Relaxed structures from a DFT study of Ce on Zr's site in ZrSiO4 (I41/amd)

They can include metastable forms and reference structures, such as a clean host or a free molecule. Learned potentials proposed many of the starting structures, and made any amorphous part.

A periodic cell (CeO64Si16Zr15), relaxed in HSE06 with forces of up to 0.23 eV/Å left:
96
Lattice="6.6226 -6.6226 5.988 6.6226 6.6226 5.988 -6.6226 -6.6226 5.988" pbc="T T T"
O -1.22 -1.657 2.673
O 1.22 -1.657 2.673
Si 0 -1.657 3.742
Zr 3.314 1.655 3.742
O 3.299 -2.872 4.157
O 3.3 -0.442 4.157
O 0 -2.877 4.811
O 0 -0.437 4.811
Zr 0 -4.962 5.247
Si 3.255 -1.657 5.229
O -4.529 -4.964 5.659
O -2.097 -4.965 5.662
O 2.099 -4.965 5.661
O 4.53 -4.964 5.658
O 2.098 1.651 5.661
O 4.53 1.651 5.659
O 2.044 -1.657 6.301
O 4.442 -1.657 6.332
Si -3.314 -4.965 6.737
Si 3.315 -4.965 6.736
Zr -0.001 -1.654 6.734
Ce 6.624 -1.658 6.735
Si 3.314 1.651 6.736
Zr 6.624 4.966 6.739
O 6.624 -3.839 7.139
O 6.622 0.527 7.139
O 0.001 -6.179 7.167
O 6.623 -6.234 7.17
O 0.001 -3.752 7.153
O 6.623 2.921 7.172
O -3.314 -6.181 7.811
O 3.314 -6.181 7.81
O 3.315 -3.75 7.814
O -3.315 -3.749 7.815
O 3.316 0.436 7.814
O 3.314 2.868 7.81
Zr -3.319 -8.28 8.218
Zr 3.319 -8.28 8.223
Si 0.001 -4.961 8.236
Si 6.624 -5.025 8.244
Zr 3.288 -1.657 8.244
Si 6.623 1.712 8.246
O -1.223 -8.278 8.623
O 1.224 -8.279 8.622
O -1.214 -1.658 8.656
O 1.214 -1.658 8.656
O 5.376 -1.657 8.743
O 7.87 -1.656 8.744
O 5.408 -4.98 9.314
O 7.839 -4.981 9.315
O -1.22 -4.946 9.304
O 1.222 -4.945 9.304
O 5.405 1.667 9.314
O 7.84 1.667 9.314
Si 0.001 -8.279 9.682
Zr 3.313 -4.967 9.733
Si 0 -1.657 9.73
Zr 3.308 1.655 9.73
Zr 9.936 1.653 9.728
Si 6.623 -1.657 9.778
O 3.324 -9.495 10.146
O 3.323 -7.063 10.145
O 3.289 -2.875 10.154
O 9.956 -2.876 10.154
O 3.29 -0.437 10.155
O 9.956 -0.437 10.155
O 0 -9.526 10.716
O 0 -7.031 10.716
O 0 -2.87 10.804
O 6.624 -2.881 10.836
O 0 -0.443 10.803
O 6.623 -0.433 10.838
Zr 0.002 -11.613 11.213
Si 3.368 -8.279 11.215
Zr 6.62 -4.976 11.241
Zr 0 -4.944 11.211
Si 3.305 -1.657 11.226
Si 9.941 -1.657 11.225
O 2.092 -4.971 11.646
O 4.525 -4.971 11.649
O 2.182 -8.28 12.32
O 4.578 -8.28 12.288
O 2.094 -1.656 12.306
O 4.525 -1.656 12.293
O 8.722 -1.656 12.294
O 11.151 -1.657 12.307
Si 3.309 -4.971 12.723
Zr 6.622 -1.657 12.723
O 6.624 -6.185 13.142
O 6.623 -3.755 13.155
O 3.307 -6.186 13.801
O 3.308 -3.755 13.798
Zr 3.335 -8.277 14.232
Si 6.623 -4.974 14.223
O 5.403 -4.989 15.293
O 7.842 -4.989 15.293

A periodic cell (CeO64Si16Zr15, charge -1, net moment 1 μB), relaxed in HSE06:
96
Lattice="6.6226 -6.6226 5.988 6.6226 6.6226 5.988 -6.6226 -6.6226 5.988" pbc="T T T"
O -1.224 -1.655 2.68
O 1.225 -1.655 2.68
Si 0 -1.654 3.742
Zr 3.313 1.659 3.741
O 3.288 -2.87 4.15
O 3.288 -0.438 4.15
O 0 -2.878 4.804
O 0 -0.429 4.803
Si 3.225 -1.654 5.224
Zr 0 -4.956 5.251
O -4.524 -4.965 5.652
O -2.096 -4.96 5.666
O 2.097 -4.96 5.666
O 4.524 -4.965 5.652
O 2.097 1.652 5.665
O 4.525 1.657 5.652
O 1.998 -1.654 6.276
O 4.36 -1.654 6.352
Si -3.315 -4.961 6.736
Si 3.316 -4.961 6.736
Zr 0 -1.654 6.742
Ce 6.624 -1.656 6.736
Si 3.316 1.653 6.735
Zr 6.624 4.969 6.729
O 6.623 -3.917 7.119
O 6.624 0.609 7.12
O 6.623 -6.279 7.196
O 0.001 -6.175 7.172
O 0.001 -3.75 7.151
O 6.623 2.97 7.194
O -3.316 -6.18 7.806
O 3.317 -6.18 7.806
O -3.311 -3.753 7.819
O 3.312 -3.753 7.819
O 3.312 0.445 7.819
O 3.317 2.872 7.806
Zr -3.32 -8.276 8.219
Zr 3.32 -8.277 8.22
Si 6.623 -5.052 8.247
Si 0.001 -4.956 8.237
Zr 3.306 -1.654 8.243
Si 6.623 1.745 8.247
O -1.227 -8.276 8.602
O 1.228 -8.276 8.602
O -1.217 -1.654 8.66
O 1.218 -1.654 8.66
O 5.338 -1.654 8.824
O 7.909 -1.655 8.824
O 5.407 -4.989 9.321
O 7.839 -4.989 9.321
O -1.226 -4.928 9.296
O 1.227 -4.928 9.295
O 5.407 1.683 9.321
O 7.84 1.683 9.322
Si 0.001 -8.277 9.665
Zr 3.31 -4.963 9.731
Si 0.001 -1.654 9.729
Zr 3.311 1.656 9.73
Zr 9.937 1.656 9.729
Si 6.623 -1.654 9.795
O 3.336 -9.493 10.138
O 3.336 -7.06 10.138
O 3.275 -2.88 10.164
O 9.972 -2.88 10.164
O 3.275 -0.427 10.164
O 9.972 -0.428 10.164
O 0.001 -9.563 10.636
O 0 -6.991 10.636
O 0 -2.871 10.799
O 0 -0.437 10.8
O 6.623 -2.881 10.858
O 6.623 -0.426 10.858
Zr 0 -11.594 11.217
Si 3.399 -8.277 11.212
Zr 0.001 -4.958 11.217
Zr 6.623 -4.974 11.24
Si 3.303 -1.654 11.223
Si 9.944 -1.654 11.223
O 2.099 -4.966 11.641
O 4.527 -4.971 11.654
O 2.264 -8.277 12.34
O 4.626 -8.276 12.264
O 2.097 -1.654 12.308
O 4.522 -1.654 12.287
O 8.724 -1.654 12.288
O 11.15 -1.653 12.309
Si 3.308 -4.969 12.724
Zr 6.623 -1.654 12.724
O 6.623 -6.18 13.138
O 6.624 -3.755 13.16
O 3.311 -6.178 13.807
O 3.307 -3.75 13.794
Zr 3.318 -8.277 14.229
Si 6.623 -4.975 14.225
O 5.397 -5.003 15.283
O 7.85 -5.003 15.283

A periodic cell (CeO64Si16Zr15, charge +1, net moment 1 μB), relaxed in HSE06 with forces of up to 0.18 eV/Å left:
96
Lattice="6.6226 -6.6226 5.988 6.6226 6.6226 5.988 -6.6226 -6.6226 5.988" pbc="T T T"
O -1.214 -1.658 2.673
O 1.214 -1.657 2.673
Si 0 -1.661 3.749
Zr 3.294 1.656 3.745
O 3.284 -0.44 4.149
O 3.291 -2.873 4.156
O 0 -2.88 4.818
O 0 -0.444 4.821
Zr 0.001 -4.964 5.244
Si 3.251 -1.654 5.221
O -4.529 -4.965 5.662
O -2.092 -4.968 5.665
O 2.093 -4.967 5.665
O 4.53 -4.965 5.661
O 4.532 1.644 5.657
O 2.099 1.655 5.665
O 2.055 -1.663 6.311
O 4.456 -1.628 6.306
Si -3.311 -4.965 6.737
Si 3.313 -4.964 6.737
Zr 0 -1.656 6.736
Si 3.316 1.651 6.739
Zr 6.623 4.976 6.745
Ce 6.621 -1.675 6.776
O 6.623 -3.844 7.149
O 6.624 0.529 7.12
O 0.002 -6.198 7.182
O 6.623 -6.232 7.173
O 0 -3.758 7.16
O 6.624 2.921 7.172
O -3.307 -6.179 7.815
O 3.308 -6.179 7.814
O -3.318 -3.745 7.813
O 3.32 -3.744 7.813
O 3.313 0.435 7.816
O 3.322 2.869 7.811
Zr -3.342 -8.281 8.218
Zr 3.341 -8.281 8.218
Si 0.003 -4.971 8.234
Si 6.623 1.702 8.243
Si 6.623 -5.029 8.253
Zr 3.283 -1.65 8.251
O -1.232 -8.304 8.631
O 1.233 -8.306 8.629
O -1.214 -1.654 8.656
O 1.214 -1.654 8.656
O 5.373 -1.664 8.75
O 7.872 -1.665 8.749
O 5.409 -4.986 9.322
O 7.838 -4.986 9.322
O -1.213 -4.95 9.315
O 1.216 -4.945 9.316
O 5.408 1.659 9.313
O 7.839 1.659 9.313
Si 0.002 -8.338 9.657
Zr 3.328 -4.966 9.732
Si 0 -1.643 9.726
Zr 3.312 1.654 9.732
Zr 9.934 1.654 9.733
Si 6.623 -1.662 9.782
O 3.332 -9.496 10.144
O 3.339 -7.062 10.137
O 3.282 -2.877 10.159
O 9.965 -2.878 10.158
O 3.288 -0.439 10.155
O 9.958 -0.439 10.154
O -0.003 -7.008 10.631
O 0.001 -9.525 10.734
O -0.001 -2.857 10.805
O 6.623 -2.884 10.841
O 0 -0.438 10.805
O 6.623 -0.439 10.839
Zr 0.001 -11.629 11.22
Si 3.372 -8.277 11.209
Zr 6.622 -4.982 11.246
Zr 0.002 -4.88 11.235
Si 3.304 -1.656 11.229
Si 9.943 -1.656 11.228
O 2.091 -4.979 11.646
O 4.525 -4.968 11.653
O 4.567 -8.285 12.299
O 2.165 -8.25 12.293
O 2.091 -1.654 12.309
O 4.523 -1.657 12.297
O 8.723 -1.657 12.295
O 11.155 -1.654 12.309
Si 3.308 -4.972 12.727
Zr 6.624 -1.662 12.702
O 6.623 -6.184 13.143
O 6.623 -3.75 13.163
O 3.311 -6.187 13.804
O 3.302 -3.754 13.799
Zr 3.339 -8.272 14.239
Si 6.623 -4.976 14.227
O 5.405 -4.986 15.298
O 7.842 -4.986 15.298

A periodic cell (CeO64Si16Zr15, charge +2), relaxed in HSE06 with forces of up to 0.17 eV/Å left:
96
Lattice="6.6226 -6.6226 5.988 6.6226 6.6226 5.988 -6.6226 -6.6226 5.988" pbc="T T T"
O -1.186 -1.709 2.64
O 1.236 -1.668 2.708
Si -0.009 -1.678 3.749
Zr 3.308 1.645 3.762
O 3.293 -2.854 4.158
O 3.252 -0.431 4.16
O -0.076 -2.876 4.846
O -0.084 -0.47 4.834
Si 3.177 -1.645 5.223
Zr -0.008 -4.975 5.252
O 2.088 -4.901 5.648
O -4.538 -4.941 5.667
O -2.106 -4.941 5.666
O 4.531 -4.929 5.656
O 4.547 1.613 5.66
O 2.105 1.65 5.674
O 1.977 -1.668 6.304
O 4.375 -1.592 6.32
Si -3.321 -4.932 6.747
Si 3.307 -4.924 6.722
Zr -0.05 -1.673 6.716
Si 3.329 1.641 6.742
Zr 6.664 4.956 6.768
Ce 6.431 -1.755 6.856
O 6.599 0.492 7.101
O 6.622 -6.252 7.187
O 0.045 -6.193 7.163
O 6.656 -3.868 7.178
O -0.063 -3.751 7.185
O 6.64 2.887 7.16
O -3.292 -6.151 7.829
O 3.297 -6.152 7.765
O -3.367 -3.705 7.824
O 3.328 -3.707 7.812
O 3.297 0.429 7.83
O 3.358 2.861 7.806
Zr 3.384 -8.268 8.142
Si 0.009 -4.985 8.243
Si 6.613 1.665 8.236
Zr -3.297 -8.261 8.25
Si 6.637 -5.06 8.278
Zr 3.231 -1.63 8.291
O 1.295 -8.444 8.563
O 1.196 -1.669 8.649
O -1.147 -8.173 8.748
O -1.211 -1.658 8.657
O 7.872 -1.674 8.693
O 5.36 -1.676 8.804
O 5.418 -4.962 9.33
O 7.845 -5.03 9.35
O 1.231 -4.933 9.314
O 5.4 1.634 9.313
O 7.825 1.655 9.312
O -1.176 -5.057 9.363
Si 0.134 -8.488 9.646
Zr 3.336 -4.91 9.704
Si 0.007 -1.656 9.733
Zr 3.304 1.662 9.732
Zr 9.922 1.683 9.733
Si 6.657 -1.671 9.794
O 3.481 -7.006 9.989
O 3.279 -9.466 10.117
O 10 -2.871 10.179
O 3.29 -2.845 10.18
O 3.284 -0.425 10.182
O 9.974 -0.429 10.177
O -0.052 -9.6 10.762
O 0.696 -7.232 10.774
O 0.007 -2.867 10.81
O 0.018 -0.464 10.814
O 6.663 -0.444 10.836
O 6.671 -2.888 10.85
Si 3.309 -8.173 11.044
Zr -0.007 -11.674 11.225
Zr 0.033 -4.857 11.236
Si 9.974 -1.648 11.243
Zr 6.617 -4.987 11.258
Si 3.331 -1.636 11.264
O 1.715 -7.794 11.632
O 2.104 -4.946 11.644
O 4.525 -4.979 11.658
O 2.121 -1.647 12.348
O 4.554 -1.642 12.336
O 8.751 -1.65 12.284
O 11.195 -1.65 12.299
O 4.2 -8.247 12.36
Si 3.312 -4.967 12.737
Zr 6.655 -1.664 12.714
O 6.604 -6.217 13.14
O 6.584 -3.77 13.17
O 3.242 -6.195 13.81
O 3.338 -3.749 13.818
Si 6.607 -5.005 14.225
Zr 3.373 -8.256 14.368
O 5.391 -5.037 15.297
O 7.83 -4.994 15.296

A periodic cell (CeO64Si16Zr15, charge +2), relaxed in DD-RSH-CAM with forces of up to 0.15 eV/Å left:
96
Lattice="6.6226 -6.6226 5.988 6.6226 6.6226 5.988 -6.6226 -6.6226 5.988" pbc="T T T"
O -1.181 -1.699 2.645
O 1.225 -1.663 2.709
Si -0.01 -1.675 3.751
Zr 3.309 1.641 3.759
O 3.287 -2.847 4.16
O 3.263 -0.44 4.164
O -0.071 -2.867 4.846
O -0.079 -0.478 4.839
Si 3.186 -1.646 5.226
Zr -0.009 -4.973 5.252
O 2.097 -4.907 5.648
O -4.529 -4.937 5.67
O -2.112 -4.94 5.668
O 4.525 -4.927 5.655
O 2.117 1.644 5.673
O 4.542 1.616 5.66
O 1.989 -1.665 6.303
O 4.373 -1.604 6.325
Si -3.319 -4.933 6.749
Si 3.309 -4.925 6.721
Zr -0.028 -1.675 6.717
Si 3.332 1.638 6.741
Ce 6.433 -1.751 6.845
Zr 6.665 4.961 6.772
O 6.601 0.498 7.105
O 0.04 -6.185 7.167
O 6.624 -6.243 7.187
O 6.648 -3.867 7.184
O -0.051 -3.759 7.183
O 6.639 2.889 7.164
O -3.292 -6.146 7.828
O 3.305 -6.144 7.765
O -3.363 -3.716 7.828
O 3.328 -3.716 7.813
O 3.304 0.433 7.829
O 3.356 2.851 7.803
Zr 3.38 -8.271 8.143
Si 0.011 -4.982 8.245
Si 6.614 1.668 8.233
Zr -3.303 -8.261 8.252
Si 6.638 -5.055 8.275
Zr 3.226 -1.63 8.298
O 1.288 -8.446 8.561
O -1.14 -8.193 8.741
O -1.2 -1.658 8.654
O 1.192 -1.663 8.653
O 7.86 -1.673 8.693
O 5.371 -1.675 8.799
O 5.426 -4.967 9.33
O 7.837 -5.024 9.348
O 1.223 -4.935 9.318
O 5.41 1.639 9.311
O 7.816 1.656 9.312
O -1.166 -5.045 9.366
Si 0.134 -8.496 9.642
Zr 3.334 -4.915 9.705
Si 0.006 -1.652 9.733
Zr 3.308 1.662 9.733
Zr 9.922 1.684 9.729
Si 6.655 -1.668 9.795
O 3.461 -7.01 9.988
O 3.28 -9.458 10.108
O 9.997 -2.863 10.18
O 3.293 -2.84 10.179
O 3.288 -0.432 10.182
O 9.978 -0.437 10.178
O -0.05 -9.598 10.76
O 0.687 -7.254 10.77
O 0.008 -2.855 10.81
O 0.013 -0.466 10.812
O 6.66 -0.451 10.84
O 6.667 -2.878 10.851
Si 3.289 -8.174 11.037
Zr -0.005 -11.672 11.223
Zr 0.038 -4.84 11.245
Si 9.975 -1.649 11.244
Zr 6.619 -4.988 11.257
Si 3.329 -1.637 11.262
O 1.698 -7.813 11.612
O 2.109 -4.951 11.648
O 4.518 -4.98 11.661
O 11.187 -1.651 12.301
O 2.128 -1.646 12.346
O 4.543 -1.644 12.335
O 8.759 -1.648 12.284
O 4.159 -8.245 12.358
Si 3.311 -4.968 12.738
Zr 6.653 -1.664 12.717
O 6.605 -6.211 13.143
O 6.591 -3.783 13.165
O 3.248 -6.186 13.814
O 3.334 -3.755 13.816
Si 6.61 -5.005 14.225
Zr 3.38 -8.258 14.372
O 5.4 -5.031 15.295
O 7.825 -4.995 15.295

A periodic cell (CeO64Si16Zr15), relaxed in DD-RSH-CAM:
96
Lattice="6.6226 -6.6226 5.988 6.6226 6.6226 5.988 -6.6226 -6.6226 5.988" pbc="T T T"
O -1.212 -1.656 2.672
O 1.212 -1.656 2.672
Si 0 -1.657 3.742
Zr 3.312 1.655 3.742
O 3.294 -2.867 4.156
O 3.294 -0.446 4.156
O 0 -2.868 4.811
O 0 -0.445 4.812
Si 3.251 -1.656 5.224
Zr 0.001 -4.961 5.251
O -4.522 -4.966 5.658
O -2.105 -4.966 5.661
O 2.105 -4.966 5.662
O 4.522 -4.966 5.659
O 2.106 1.652 5.662
O 4.522 1.653 5.658
O 2.049 -1.656 6.298
O 4.426 -1.657 6.328
Si -3.314 -4.965 6.735
Si 3.314 -4.965 6.736
Zr 0.001 -1.657 6.734
Ce 6.622 -1.655 6.737
Si 3.314 1.652 6.736
Zr 6.623 4.966 6.738
O 6.623 -3.853 7.143
O 6.623 0.54 7.143
O 0 -6.172 7.166
O 6.623 -6.231 7.173
O 0 -3.757 7.153
O 6.623 2.919 7.173
O -3.313 -6.174 7.81
O 3.314 -6.174 7.81
O -3.313 -3.757 7.813
O 3.313 -3.757 7.813
O 3.313 0.444 7.813
O 3.314 2.861 7.81
Zr -3.318 -8.279 8.223
Zr 3.319 -8.279 8.22
Si 0 -4.961 8.233
Si 6.623 -5.029 8.247
Zr 3.288 -1.657 8.246
Si 6.623 1.716 8.246
O -1.215 -8.28 8.621
O 1.215 -8.28 8.622
O -1.207 -1.657 8.658
O 1.208 -1.657 8.658
O 5.384 -1.657 8.741
O 7.862 -1.657 8.741
O 5.413 -4.985 9.316
O 7.833 -4.986 9.315
O -1.211 -4.947 9.304
O 1.211 -4.947 9.305
O 5.414 1.673 9.316
O 7.832 1.672 9.316
Si 0 -8.279 9.682
Zr 3.311 -4.967 9.728
Si 0 -1.657 9.73
Zr 3.312 1.654 9.729
Zr 9.934 1.654 9.731
Si 6.623 -1.657 9.777
O 3.329 -9.489 10.144
O 3.329 -7.07 10.144
O 3.29 -2.868 10.155
O 9.955 -2.868 10.155
O 3.291 -0.445 10.155
O 9.956 -0.445 10.155
O 0 -9.518 10.719
O 0.001 -7.041 10.718
O 0 -2.864 10.802
O 6.623 -2.871 10.838
O 0.001 -0.449 10.802
O 6.622 -0.442 10.838
Zr 0 -11.615 11.213
Si 3.373 -8.279 11.213
Zr 6.624 -4.975 11.237
Zr 0 -4.944 11.214
Si 3.305 -1.656 11.226
Si 9.941 -1.656 11.226
O 2.101 -4.97 11.646
O 4.517 -4.971 11.65
O 2.197 -8.279 12.317
O 4.575 -8.279 12.287
O 2.102 -1.656 12.307
O 4.515 -1.657 12.294
O 8.73 -1.656 12.294
O 11.145 -1.657 12.306
Si 3.309 -4.971 12.724
Zr 6.623 -1.656 12.724
O 6.623 -6.178 13.141
O 6.623 -3.764 13.153
O 3.31 -6.179 13.801
O 3.309 -3.762 13.798
Zr 3.335 -8.28 14.235
Si 6.623 -4.974 14.221
O 5.411 -4.989 15.292
O 7.834 -4.989 15.293

A periodic cell (CeO64Si16Zr15, charge -1, net moment 1 μB), relaxed in DD-RSH-CAM:
96
Lattice="6.6226 -6.6226 5.988 6.6226 6.6226 5.988 -6.6226 -6.6226 5.988" pbc="T T T"
O -1.217 -1.655 2.681
O 1.218 -1.655 2.681
Si 0 -1.654 3.742
Zr 3.313 1.659 3.741
O 3.282 -2.863 4.149
O 3.282 -0.446 4.151
O 0.001 -2.871 4.803
O 0.001 -0.436 4.802
Si 3.216 -1.656 5.224
Zr 0 -4.955 5.251
O -4.516 -4.964 5.653
O -2.103 -4.96 5.666
O 2.104 -4.961 5.666
O 4.516 -4.966 5.652
O 2.105 1.652 5.665
O 4.518 1.655 5.653
O 1.996 -1.654 6.273
O 4.342 -1.663 6.352
Si -3.315 -4.961 6.736
Si 3.315 -4.962 6.736
Zr 0 -1.654 6.741
Ce 6.624 -1.657 6.736
Si 3.316 1.653 6.735
Zr 6.624 4.969 6.73
O 6.614 -3.935 7.119
O 6.632 0.627 7.12
O 6.623 -6.281 7.199
O 0.001 -6.166 7.171
O 0 -3.758 7.151
O 6.623 2.972 7.197
O -3.316 -6.173 7.806
O 3.316 -6.173 7.806
O -3.312 -3.759 7.818
O 3.311 -3.761 7.819
O 3.313 0.452 7.818
O 3.317 2.864 7.805
Zr -3.32 -8.277 8.218
Zr 3.321 -8.277 8.221
Si 6.621 -5.06 8.247
Si 0 -4.955 8.237
Zr 3.303 -1.654 8.246
Si 6.626 1.753 8.247
O -1.219 -8.275 8.599
O 1.22 -8.276 8.599
O -1.21 -1.654 8.661
O 1.21 -1.654 8.66
O 5.343 -1.655 8.828
O 7.904 -1.653 8.829
O 5.414 -4.995 9.322
O 7.831 -4.994 9.32
O -1.219 -4.929 9.295
O 1.22 -4.929 9.295
O 5.415 1.688 9.32
O 7.833 1.688 9.322
Si 0.001 -8.277 9.663
Zr 3.31 -4.963 9.732
Si 0.001 -1.654 9.729
Zr 3.311 1.656 9.73
Zr 9.937 1.656 9.728
Si 6.623 -1.654 9.797
O 3.341 -9.485 10.14
O 3.342 -7.066 10.137
O 3.276 -2.873 10.165
O 9.971 -2.873 10.165
O 3.276 -0.434 10.165
O 9.971 -0.435 10.165
O -0.001 -9.557 10.631
O 0.002 -6.996 10.632
O 0 -2.864 10.798
O 0 -0.444 10.799
O 6.624 -2.874 10.861
O 6.623 -0.433 10.86
Zr 0 -11.596 11.215
Si 3.407 -8.274 11.212
Zr 0.002 -4.956 11.214
Zr 6.623 -4.975 11.24
Si 3.302 -1.653 11.223
Si 9.944 -1.654 11.223
O 2.108 -4.965 11.641
O 4.52 -4.97 11.655
O 2.281 -8.268 12.34
O 4.628 -8.276 12.261
O 2.103 -1.653 12.308
O 4.514 -1.653 12.288
O 8.733 -1.654 12.288
O 11.142 -1.654 12.309
Si 3.309 -4.968 12.724
Zr 6.623 -1.654 12.723
O 6.624 -6.173 13.139
O 6.624 -3.764 13.16
O 3.312 -6.17 13.807
O 3.307 -3.757 13.793
Zr 3.32 -8.276 14.232
Si 6.624 -4.975 14.224
O 5.405 -5.002 15.283
O 7.843 -5.002 15.283

A periodic cell (CeO64Si16Zr15, charge +1, net moment 1 μB), relaxed in DD-RSH-CAM with forces of up to 0.33 eV/Å left:
96
Lattice="6.6226 -6.6226 5.988 6.6226 6.6226 5.988 -6.6226 -6.6226 5.988" pbc="T T T"
O -1.206 -1.655 2.677
O 1.207 -1.655 2.677
Zr 3.306 1.66 3.743
Si 0 -1.661 3.753
O 3.29 -2.865 4.156
O 3.303 -0.446 4.15
O 0 -2.875 4.817
O 0 -0.454 4.825
Zr 0 -4.964 5.249
Si 3.258 -1.653 5.222
O -4.525 -4.964 5.663
O -2.103 -4.965 5.662
O 2.103 -4.964 5.662
O 4.526 -4.964 5.663
O 2.113 1.652 5.663
O 4.535 1.652 5.662
O 2.068 -1.66 6.31
O 4.467 -1.621 6.294
Si -3.312 -4.962 6.737
Si 3.313 -4.962 6.737
Zr 0 -1.666 6.729
Si 3.321 1.652 6.738
Ce 6.623 -1.694 6.824
Zr 6.623 4.993 6.758
O 6.623 0.54 7.099
O 0.001 -6.189 7.186
O 6.623 -6.228 7.183
O 6.623 -3.858 7.168
O 0 -3.767 7.163
O 6.623 2.925 7.175
O -3.309 -6.169 7.815
O 3.31 -6.169 7.815
O -3.321 -3.748 7.811
O 3.322 -3.748 7.811
O 3.316 0.443 7.814
O 3.326 2.862 7.81
Zr -3.343 -8.279 8.217
Zr 3.344 -8.279 8.216
Si 0.001 -4.97 8.244
Si 6.623 1.695 8.235
Si 6.623 -5.036 8.267
Zr 3.279 -1.648 8.252
O -1.233 -8.329 8.624
O 1.234 -8.33 8.624
O -1.207 -1.646 8.655
O 1.207 -1.647 8.655
O 5.385 -1.666 8.755
O 7.86 -1.666 8.755
O 5.413 -4.992 9.33
O 7.833 -4.992 9.33
O -1.202 -4.949 9.331
O 1.203 -4.947 9.331
O 5.416 1.659 9.306
O 7.83 1.659 9.306
Si 0.001 -8.453 9.601
Zr 3.318 -4.963 9.73
Si 0 -1.622 9.719
Zr 3.316 1.654 9.731
Zr 9.93 1.654 9.732
Si 6.623 -1.661 9.793
O 3.333 -9.487 10.144
O 3.32 -7.069 10.138
O 3.279 -2.866 10.156
O 9.967 -2.866 10.156
O 3.285 -0.445 10.152
O 9.961 -0.445 10.152
O 0 -7.042 10.58
O 0.001 -9.532 10.754
O 6.623 -2.875 10.847
O 0 -2.819 10.809
O 0 -0.434 10.803
O 6.623 -0.446 10.846
Zr 0 -11.642 11.225
Si 3.365 -8.276 11.21
Zr 0 -4.802 11.235
Si 3.301 -1.653 11.227
Si 9.945 -1.653 11.227
Zr 6.623 -4.984 11.251
O 2.088 -4.97 11.649
O 4.51 -4.97 11.651
O 4.555 -8.283 12.298
O 2.156 -8.244 12.282
O 2.094 -1.652 12.308
O 4.512 -1.655 12.294
O 8.734 -1.655 12.294
O 11.153 -1.652 12.308
Si 3.302 -4.971 12.726
Zr 6.623 -1.656 12.691
O 6.623 -6.184 13.143
O 6.623 -3.764 13.158
O 3.307 -6.18 13.802
O 3.298 -3.76 13.798
Zr 3.344 -8.271 14.24
Si 6.623 -4.981 14.223
O 5.414 -4.982 15.297
O 7.832 -4.982 15.297
